PET-OMat-S (machine-learned potential) predicts that Al8Ti3Ta [Cm] (remark: without LO-TO splitting) has a highest zone-center phonon frequency of 385 cm-1.
PET-OMAD-S (machine-learned potential) gives Hg2Cd6Se5Te3 [P3m1] (remark: without LO-TO splitting) a highest zone-center phonon frequency of 186 cm-1.
PET-MAD-S 1.6 (machine-learned potential) gives ZnAg2SiSTe3 [Cm] (remark: without LO-TO splitting) a highest zone-center phonon frequency of 429 cm-1.
PET-OMat-S (machine-learned potential) gives MnFeS3 [P21/m] (remark: without LO-TO splitting) a highest zone-center phonon frequency of 341 cm-1.
SevenNet-0 (machine-learned potential) predicts that Al2Ti6C [Fm-3m] (remark: without LO-TO splitting) has a highest zone-center phonon frequency of 491 cm-1.
r2SCAN+D3(BJ)-ATM gives H8NC3Cl [P21/c] (remark: without LO-TO splitting) a highest zone-center phonon frequency of 3136 cm-1.
SevenNet-l3i5 (machine-learned potential) gives ZnInSbSe [R3m] (remark: without LO-TO splitting) a highest zone-center phonon frequency of 195 cm-1.
DFT-PBEsol gives Ca2NbO4 [I4/mmm] (remark: without LO-TO splitting) a highest zone-center phonon frequency of 687 cm-1.
DFT-PBEsol gives AlAuLa [C2/m] (remark: without LO-TO splitting) a highest zone-center phonon frequency of 291 cm-1.
PET-OMat-S (machine-learned potential) predicts that Nb2P [Pnma] (remark: without LO-TO splitting) has a highest zone-center phonon frequency of 421 cm-1.
DFT-PBEsol predicts that dilithium cyanamide (Li2CN2) [I4/mmm] (remark: without LO-TO splitting) has a highest zone-center phonon frequency of 2062 cm-1. When it is measured, the highest zone-centre phonon is 2035 cm⁻¹ (powder, diffuse-reflectance FTIR).
MACE-MPA-0 (machine-learned potential) gives NiZr3 [Pm-3n] (remark: without LO-TO splitting) a highest zone-center phonon frequency of 136 cm-1.